{"formula": "Janus SnSSe", "case": "2D form, layer count 1", "xc": "r²SCAN+D3(BJ)", "remark": "doubtful", "ionization energy [eV]": 6.4}
{"formula": "Tl4O3", "sg": "#11", "case": "2D form, layer count 1", "xc": "LDA", "ionization energy [eV]": 4.9}
{"formula": "InLiBr2I2", "sg": "#10", "case": "2D form, 2 ML", "xc": "PBE+D3(BJ)", "ionization energy [eV]": 6.7}
{"formula": "PbMgO2", "sg": "#99", "case": "2D form, layer count 1", "xc": "r²SCAN+rVV10", "remark": "doubtful", "ionization energy [eV]": 4.6}
{"formula": "(001) rocksalt MgS surface", "sg": "#225", "case": "15.7 Å slab", "xc": "PW91", "ionization energy [eV]": 5.6}
{"formula": "(001) orthorhombic SrH2 surface", "case": "14.4 Å slab", "xc": "r2SCAN", "ionization energy [eV]": 4.6}
{"formula": "PbSiCS", "sg": "R3m", "case": "sheet, 2 layers", "xc": "PBEsol+D3", "remark": "doubtful", "ionization energy [eV]": 4.0}
{"formula": "Mo2STe3", "sg": "#26", "case": "2D form, layer count 1", "xc": "HSE06@PBE", "remark": "doubtful", "ionization energy [eV]": 4.9}
{"formula": "(10-10) wurtzite InAs surface", "case": "14.9 Å slab", "measured": "InAs (F-43m): ionisation energy = 5.42 eV", "xc": "PBEsol", "ionization energy [eV]": 4.9}
{"formula": "Si2CN4", "sg": "Aea2", "case": "(100) surface, 5.5 Å film", "xc": "HSE06@PBE", "ionization energy [eV]": 7.3}
{"formula": "HfTiO4", "sg": "I-4m2", "case": "(100) surface, 3.9 Å film", "xc": "PBEsol", "ionization energy [eV]": 7.2}
{"formula": "Al6C3SeS2", "sg": "P31m", "case": "(10-10) surface, 15.5 Å film", "xc": "HSEsol", "ionization energy [eV]": 5.2}
{"formula": "(001) Hg2As3I surface", "sg": "#15", "case": "4.2 Å slab", "xc": "HSE06", "ionization energy [eV]": 5.5}
{"formula": "α-SnSe", "sg": "#62", "case": "2D form, 3 ML", "measured": "SnSe (orthorhombic (GeS-type, Pnma)): ionisation energy = 4.92 eV ((100) face, XPS secondary cut-off)", "xc": "LDA", "ionization energy [eV]": 4.7}
{"formula": "Bi3SbS2Te4", "sg": "#8", "case": "2D form, layer count 1", "xc": "r²SCAN+D4", "remark": "doubtful", "ionization energy [eV]": 5.4}
{"formula": "GaInSSe", "sg": "#160", "case": "2D form, 3 ML", "xc": "PBE+D3(BJ)", "remark": "doubtful", "ionization energy [eV]": 4.9}
{"formula": "(100) BSbO4 surface", "sg": "#82", "case": "12.0 Å slab", "xc": "PBEsol", "ionization energy [eV]": 6.6}
{"formula": "CdHg2Zn2Te5", "sg": "Cm", "case": "(010) surface, 6.6 Å film", "xc": "HSE06@PBE", "ionization energy [eV]": 5.4}
{"formula": "(100) Al2InP3 surface", "sg": "#119", "case": "5.9 Å slab", "xc": "PBEsol", "ionization energy [eV]": 5.5}
{"formula": "(110) cubic ZnTe surface", "case": "15.0 Å slab", "measured": "ionisation energy = 5.76 eV ((110) face)", "xc": "PW91", "ionization energy [eV]": 5.2}
{"formula": "InGaN2", "sg": "P3m1", "case": "(11-20) surface, 10.1 Å film", "xc": "HSE06@PBE", "ionization energy [eV]": 6.1}
{"formula": "SrPbZrTiO6", "sg": "I-4", "case": "(100) surface, 11.4 Å film", "xc": "r2SCAN", "ionization energy [eV]": 6.0}
{"formula": "(010) Ta2O5 surface", "sg": "#65", "case": "13.1 Å slab", "xc": "PBE", "ionization energy [eV]": 5.6}
{"formula": "(11-20) AlGaPSb surface", "sg": "#160", "case": "4.1 Å slab", "xc": "PBE", "ionization energy [eV]": 5.3}